Crystal, Space group, System, Functional, Remark, Atomic volume [Å3/atom], expt.
Ba2ZrTiO6, P4/mmm, at 8 GPa, rigid-ion Morse (force field), -, 13, -
monoclinic In3 Na5 O4, Cm, -, MACE-MPA-0 (machine-learned potential), -, 22, -
rhombohedral As1 Mn2 O6 Sb1, R3m, -, DFT (PBE), -, 13, -
orthorhombic C1 N2 Ta2 W1, Amm2, under biaxial strain of +2.4% in the (100) plane, DFT (PBE), -, 11, -
Ir2Al9, P21/c, -1.2% uniaxial strain along [001], PET-OMat-S (machine-learned potential), -, 16, unstrained Ir2Al9 (P21/c): volume = 16.23 Å³/atom (diffraction)
hexagonal Ba1 Cl1 H1, P6₃/mmc, -, RPBE, doubtful: it relaxed to a cell whose proportions differ from the given one's by over 8%, 26, Ba1 Cl1 H1 (P4/nmm): volume = 23.32 Å³/atom (diffraction)
hexagonal Mo1 N2 Zr1, P6̄m2, -, DFT-LDA, -, 11, -
monoclinic Co2 O4 Pb1 Pd1, P2/m, -, PET-MAD-S 1.6 (machine-learned potential), -, 11, -
SrLaFeTiO6, F-43m, -, r2SCAN meta-GGA, -, 12, -
trigonal Ge3 Mg1 O6 Zn2, P3m1, -, DFT (PBE), -, 16, -
tetragonal As1 Ga2 N1, P4̄m2, -, DFT (PBE), -, 17, -
In4SeS3, P3m1, -, MACE-MPA-0+D3(BJ) (machine-learned potential), -, 28, -
monoclinic Co1 Cu1 Fe2, P2/m, -, DFT (PBE), -, 12, -
paraelectric LiNbO₃, R3̄c, -, PW91, -, 11, volume = 10.29 Å³/atom (diffraction)
trigonal ordered Zn₀.₅Hg₀.₅S, P3m1, -, DFT (PBE), -, 23, -
trigonal Al1 As1 In1 Sb1, P3m1, -0.5% uniaxial deformation along [112̄0], PET-OMat-S+D3(BJ) (machine-learned potential), -, 29, -
cubic Ca1 H2, Fm3̄m, 3 GPa, vdW-DF-C09, -, 12, Ca1 H2 (Pnma) at ambient pressure: volume = 11.98 Å³/atom (diffraction)
monoclinic Ge6 Se7 Sn2 Te1, Pm, under biaxial strain of +3% in the (001) plane, r2SCAN meta-GGA, -, 25, -
monoclinic O4 Ti1 W1, P2₁/c, -, DFT (PBEsol), -, 11, -
trigonal Ga1 In3 S2 Se2, P3m1, under biaxial strain of -1.5% in the (0001) plane, PBE+D3(BJ), -, 26, -
orthorhombic B1 Ho9 V4, Cmcm, -, DFT (PBE), -, 24, -
tetragonal La2 O4 Zn1, I4/mmm, -, DFT (PBEsol), -, 14, -
rhombohedral ordered ZnSe₀.₅Te₀.₅, R3m, +2% uniaxial deformation along [0001], DFT (PBEsol), -, 25, -
NaScF4, P-6, +1% biaxial strain in the (11-20) plane, DFT (PBEsol), -, 11, "unstrained NaScF4 (P31): volume = 12.50 Å³/atom (293 K, diffraction)"
hexagonal Mo1 N2 Ti1, P6̄, -, DFT (PBEsol), -, 10, -
tetragonal I1 Se8 V2, I422, +1.5% uniaxial deformation along [110], RPBE, -, 29, -
monoclinic Si6 Ta1 V1 Zr1, P2, -, PET-OMAD-S (machine-learned potential), -, 14, -
monoclinic C3 N3 Nb2 Ti4, Pm, -, SevenNet-l3i5 (machine-learned potential), -, 10, -
C40 TaGe₂, -, -, PW91, -, 17, volume = 15.79 Å³/atom (diffraction)
rhombohedral ordered Sc₀.₈In₀.₂N, R3̄m, under biaxial strain of -2% in the (0001) plane, MACE-MPA-0 (machine-learned potential), -, 11, -
rhombohedral ordered Ta₀.₅Nb₀.₅As, R3̄m, -, r2SCAN meta-GGA, -, 18, -
MgAgAs-type LuNiSb, -, -, DFT (PBE), -, 21, volume = 20.04 Å³/atom (diffraction)